Simulation summary

With DFT (LDA), we obtain for cubic MnAl (manganese aluminum) (Pm-3m) (noncollinear tetrahedral spin configuration) a net spin moment of 0.00 μB/atom.
Calculations on full-Heusler Co$_{2}$MnSi (biaxially strained by -0.8% in the (001) plane) with SCAN yield a net spin moment of 1.25 μB/atom. When unstrained Co2MnSi (Fm-3m) is measured, the saturation moment per atom is 1.235 μB (polycrystal, 4.2 K, magnetisation at 70 kOe).
Calculations on tetragonal Fe$_{3}$V (I4/mmm) with DFT (LDA) (remark: doubtful) yield a net spin moment of 1.33 μB/atom.
Calculations on Fe$_{7}$Mo$_{6}$ mu phase with hybrid DFT (HSE06) yield a net spin moment of 1.61 μB/atom.
Calculations on orthorhombic Ca$_{2}$CoCuO$_{4}$ (Immm) (Immm chemical order, 100% hetero-pairs) with DFT (r2SCAN) (remark: doubtful) yield a net spin moment of 0.38 μB/atom.
Calculations on orthorhombic CuF$_{2}$ (copper(II) fluoride) (Cmce) (keeping the AuF$_{2}$ lattice) with rVV10 yield a net spin moment of 0.19 μB/atom.
Calculations on tetragonal C$_{2}$OsU$_{2}$ (I4/mmm) with DFT (LDA) yield a net spin moment of 0.00 μB/atom.
With hybrid DFT (HSE06), we obtain for Sr2RuFeO6 (C2/m) (+1% uniaxial strain along [100]) a net spin moment of 0.80 μB/atom.
With rev-vdW-DF2, we obtain for monoclinic MnPdS$_{3}$Se (Cm) (uniaxial [010] strain of +0.8%) a net spin moment of 0.44 μB/atom.
Calculations on Pd6NiBi (P4/mmm) (+1% uniaxial strain along [001]) with hybrid DFT (HSE06) yield a net spin moment of 0.28 μB/atom.
With mBEEF, we obtain for α-O$_{4}$Sr$_{2}$V (biaxially strained by +0.75% in the (001) plane) a net spin moment of 0.14 μB/atom.
Calculations on orthorhombic Cd$_{5}$GaMn$_{2}$ (Pbam) (keeping the Mn$_{2}$Zn$_{5}$Ga lattice) with DFT (r2SCAN) yield a net spin moment of 0.73 μB/atom.